Simulation summary

crystal	symmetry	system	functional	remark	result	measured
PtRuBe2	P4/mmm, No. 123	under an applied pressure of 6 GPa	DFT-PBEsol	-	density of states within about 0.2 eV of the Fermi energy 0.572 states/eV per atom; Fermi-surface average of v_F 5.103 10⁵ m/s	-
HfW2S3Se3	-	sheet	HSE03	doubtful	E_vac − E_VBM 6.0 eV	-
Cd4Sn2Se3Te3	P3m1, No. 156	-	PET-OMAD-S (machine-learned potential)	-	volume 34 Å3/atom	-
GeSb2Te4	I-4m2	-	DFT-PBEsol	-	volume 31 Å3/atom	-
PtCoFeMn	Pmm2, No. 25	-	vdW-DF2	doubtful: it includes the strain energy of another functional's geometry	enthalpy of formation 0.0 eV atom⁻¹	-
NbScAs2	P-6m2, No. 187	-	SevenNet-0+D3(BJ) (machine-learned potential)	-	B_0 115 GPa	-
C	Fd-3m	-1% biaxial strain in the (001) plane	PET-OMat-S (machine-learned potential)	-	volume 6 Å3/atom	unstrained C (Fd-3m): volume 5.67 Å³/atom (293 K, diffraction)
SrAgAsS3	Cc, No. 9	-	SCAN	doubtful	directionally averaged hole effective mass (harmonic mean) 2.130 m_e	-
NiCo2Li3O6	C2/m, No. 12	(001) biaxial strain, ε_∥ = +1.6%, ε_⊥ = 0	DFT (LDA)	-	magnetic moment 0.1 μB per atom	-
cubic calcium ruthenium trioxide	-	-	CHGNet 0.3.0 (machine-learned potential)	-	volume 12 Å3/atom	CaRuO3 (Pnma): volume 11.29 Å³/atom (diffraction)
B1 silicon carbide	-	+3.6% uniaxial deformation along [111]	DFT-PBE	-	lowest q = 0 optical phonon frequency ν_opt (minus sign if imaginary) 307.9 cm^-1	-
LaCrO3	Pm-3m	-	DFT-HSE06	not the ground state	maximum site-projected spin moment 2.777 μ_B	LaCrO3 (Pnma): ordered moment 2.45 μB (for Cr, 4.2 K)
wurtzite SiGe	P63mc	+0.8% biaxial strain in the (10-10) plane	DFT-PBE	-	volume 22 Å3/atom	-
Sn2HfS4Se2	-	sheet, +1.2% in-plane biaxial strain	DFT-PBE	doubtful	CBM depth below vacuum 5.7 eV	-
copper (Cu)	-	-	revPBE	-	volume 12 Å3/atom	volume 11.81 Å³/atom (diffraction)
ZrHfS4	P21/m, No. 11	-	SevenNet-l3i5 (machine-learned potential)	-	volume 20 Å3/atom	-
TiSnHf2O8	I-42m, No. 121	-	DFT-PBEsol	-	enthalpy of formation -3.0 eV atom⁻¹	-
B5P3As2	R3m, No. 160	+3% uniaxial deformation along [0001]	DFT (LDA)	-	energy relative to the unstrained structure 12.64 meV atom⁻¹; uniaxial tensile stress (negative in compression) 10.95 GPa	-
RuMnVTi	P4mm, No. 99	-	RPBE	-	volume 14 Å3/atom	-
Bi2Te3-type In2Te3	R-3m	on the lattice of Sb2Te3	DFT (LDA)	-	density of states within about 0.2 eV of the Fermi energy 0.358 states/eV per atom	-
In2Ga2SSe3	P3m1	-2% biaxial strain in the (0001) plane	r²SCAN+D3(BJ)	-	electron band mass 0.17 m_e	-
TaLaMg2O6	C2/m, No. 12	-	DFT-PBE	doubtful	directionally averaged hole effective mass (harmonic mean) 1.686 m_e	-
rubidium germanium bromide (RbGeBr3)	Pm-3m, No. 221	lattice parameters set to RbSnBr3 values	DFT-PBEsol	-	computed lowest direct bandgap 1.016 eV	-
Ga4P3N	P-43m, No. 215	-	PET-MAD-S 1.6 (machine-learned potential)	-	enthalpy of formation -0.4 eV atom⁻¹	-